In₂GaAl₃N₆ (#8), +4.5% shear, axes [100] and [010]
functional: PBEsol
mean nearest-neighbor separation: 1.938 Å
d_min(Ga–first shell): 1.937 Å
first-shell Ga bond distance (max.): 2.019 Å

NbLi (#221)
functional: PBE
E_form: 0.7 eV atom⁻¹

CaFe2O4-type CaCo₂O₄
functional: r²SCAN
first-shell Ca bond distance (max.): 2.425 Å

C40 chromium disilicide, -2.4% axial strain in the [0001] direction
functional: HSE06
computed band gap: 1.4 eV
experiment: unstrained CrSi2 (P6222): band gap 0.3 eV (300 K)

CdBe3SSe3 (R3m)
functional: LDA
static dielectric constant κ: 9

InGa3Al2P6 (P-4m2)
functional: PET-OMat-S (machine-learned potential)
single-crystal elastic constant C44: 57.36 GPa
Poisson's ratio (Hill): 0.249
estimated Vickers hardness (empirical correlation): 6.788 GPa
longitudinal sound velocity v_l (polycrystalline): 6.121 km/s
polycrystalline transverse sound velocity: 3.539 km/s
Θ_D (elastic): 419.1 K

ordered NbSnS₂.₅Se₁.₅ (#8)
functional: LDA
E_form: -0.8 eV atom⁻¹

ZrMoN₂ (#164)
functional: r²SCAN
average electron speed at the Fermi level: 3.476 10⁵ m/s

ordered Ge₀.₅Si₀.₅C (#187), -1% axial strain in the [0001] direction
functional: PBEsol+D3(BJ)-ATM
static dielectric constant κ: 24

Hf₃BC₂ (#139)
functional: PET-OMAD-S (machine-learned potential)
remark: without LO-TO splitting
top zone-centre optical mode: 630 cm-1

NaCl-type tin antimonide
functional: PBE
volume per atom: 30 Å³ per atom
experiment: volume 28.79 Å³/atom (diffraction)

Mn3RhN (Pm-3m), +2.4% biaxial strain in the (001) plane
functional: PBEsol
remark: doubtful
crystallographic density D_x: 8.870 g/cm3
mean nearest-neighbor separation: 2.019 Å
d_min(Mn–first shell): 1.831 Å
first-shell Mn bond distance (max.): 1.897 Å
perpendicular strain ε_⊥ along the (001) normal: -1.167 %

α-lithium aluminium oxide (#166), -1.5% [0001] uniaxial strain, lateral dimensions fixed
functional: r²SCAN
remark: without LO-TO splitting
top zone-centre optical mode: 736 cm-1

Sr2TiRuO6 (P4/mmm), +1.2% biaxial strain in the (100) plane
functional: PBEsol
electronic DOS in a window of about ±0.2 eV centered on the Fermi energy: 0.345 states/eV per atom
spin polarization P close to the Fermi level: 18.57 %
maximum local spin moment: 0.379 Bohr magnetons

ordered InP₀.₇₅As₀.₂₅ (#8)
functional: RPBE
remark: doubtful: the gap is so narrow that the bands may be crossed or inverted
computed band gap: 0.1 eV

Ni₂SeO (#123), under an applied pressure of 7.5 GPa
functional: PBE
magnetization M: 0.3 μB per atom